Simulation summary

| Formula | Symmetry | Case | Theory | Remark | Result | experimental value |
|---|---|---|---|---|---|---|
| NiGeO2 | P1, #1 | - | HSE06 | - | calculated band gap E_g 1.67 eV | - |
| CrFe5Zn2 | I4/mmm, #139 | - | rVV10 | doubtful | bulk modulus B 165 GPa | - |
| Mg4La2AuAg | Pm, #6 | - | PET-OMat-S (machine-learned potential) | - | transverse sound velocity v_t of the polycrystalline aggregate 1.918 km/s; Debye temperature from elastic wave velocities 218.2 K | - |
| Na3AlF6 | I4/mmm, #139 | - | MS-PBEl | - | atomic volume 15.1 Å³/atom | Na3AlF6 (P21/c): volume 11.79 Å³/atom (295 K, diffraction) |
| Ca2SnO4 | Pnma, #62 | - | PBEsol | - | effective mass of electrons 0.41 m0 | - |
| HfTaSeTe3 | Pm, #6 | +2% biaxial strain parallel to (001), zero out-of-plane strain | HISS | - | calculated band gap E_g 0.00 eV | - |
| D022 TiAl3 | - | - | PET-OMat-S (machine-learned potential) | - | atomic volume 15.8 Å³/atom | - |
| Ga2SbP | Pmc21 | on the lattice of Ga2AsP | r2SCAN | - | bulk modulus B 112 GPa | - |
| rock salt InP | Fm-3m, #225 | - | HSE06 | - | DOS near E_F (about ±0.2 eV) 0.444 states/eV per atom; average Fermi velocity 7.715 10⁵ m/s; isotropic shear modulus μ (Hill approximation) 45.29 GPa; E_VRH 115.8 GPa; stiffness matrix element C11 164.9 GPa; stiffness matrix element C12 47.89 GPa | InP (F-43m): Young's modulus 89 GPa; InP (zincblende, F-43m): shear modulus 36.5 GPa (isotropic polycrystal average) |
| FePd2Ni6 | C2/m, #12 | - | r2SCAN | - | net magnetic moment μ 0.89 μ_B/atom | - |
| Ti6CrAl5 | P2/m, #10 | - | WC | - | calculated band gap E_g 0.00 eV | - |
| vacancy-ordered double perovskite Rb2SeBr6 | - | - | r²SCAN0 | - | calculated minimum direct band gap 3.670 eV | - |
| AgCuSnTe3 | P21/m, #11 | uniaxially strained by +0.8% along [100] | r2SCAN | - | longest Sn–X distance (X = first-shell neighbor) 3.091 Å; strain averaged over the two transverse directions -0.187 % | - |
| In5GaP6 | P3m1 | - | PET-OMat-S (machine-learned potential) | - | bulk modulus B 60 GPa | - |
| In4Ta2O11 | P-1, #2 | in the unit cell of Bi4Ta2O11 | r2SCAN | doubtful | orientationally averaged effective hole mass (harmonic average) 3.579 m0 | - |
| Cs4CuAuAs2 | C2/m, #12 | - | B3PW91 | - | calculated minimum direct band gap 2.115 eV | - |
| Pd6Pt | C2/m, #12 | in the unit cell of Rh6Pt | MS1 | - | DOS near E_F (about ±0.2 eV) 1.736 states/eV per atom | - |
| IrCoPb2 | P4/mmm, #123 | - | HSE06 | doubtful: it includes the strain energy of another functional's geometry | E_f 0.38 eV/atom | - |
| ordered Sn0.5Ge0.5Si2C2 | Cm, #8 | pressure: 6 GPa | OFR2 | - | calculated band gap E_g 0.00 eV | - |
| CdSc2SnO6 | R3, #146 | uniaxially strained by -0.5% along [0001] | r²SCANh | - | strong-absorption onset (α = 10 μm⁻¹) 5.161 eV; R(589 nm) 11.45 %; refractive index at a wavelength of 589 nm 2.023; k (589 nm) 0.000; refractive index at a wavelength of 193 nm 2.663; k (193 nm) 0.612 | - |
| Cr2GeN | P63/mmc, #194 | - | MACE-MPA-0 (machine-learned potential) | - | bulk modulus B 128 GPa | - |
| ScSiGeTaO8 | I-4m2, #119 | +2.4% biaxial strain parallel to (001), zero out-of-plane strain | r2SCAN | - | orientationally averaged effective hole mass (harmonic average) 2.763 m0; E_strain 16.36 meV per atom; ⟨σ_∥⟩ (tension positive) 10.05 GPa | - |
| C16H22Br6F2N2Sn | P-1, #2 | - | HSE06+D3 | doubtful: two programs disagree under rVV10 | orientationally averaged effective hole mass (harmonic average) 4.720 m0 | - |
| Ge7C | Pm | - | HSE06 | doubtful: it includes the strain energy of another functional's geometry | E_f 0.32 eV/atom | - |